When δ1-MoN is calculated with r2SCAN meta-GGA, the shear modulus is 180.1 GPa and the modulus of elasticity in tension is 465 GPa. Experiment gives MoN (P63mc) a shear modulus of 190 GPa (ultrasonic sound velocities).
When Fe₁₂O₂₀Th [F23] is calculated with r2SCAN meta-GGA, the shear modulus is 28 GPa and the modulus of elasticity in tension is 72 GPa.
When BiFe4SbO9 [Pmc21] is calculated with r2SCAN+U, the shear modulus is 45 GPa and the modulus of elasticity in tension is 117 GPa.
When AlLiTe₄Zn₂ [I4̄2m] is calculated with r2SCAN+rVV10, the shear modulus is 20 GPa and the modulus of elasticity in tension is 51 GPa.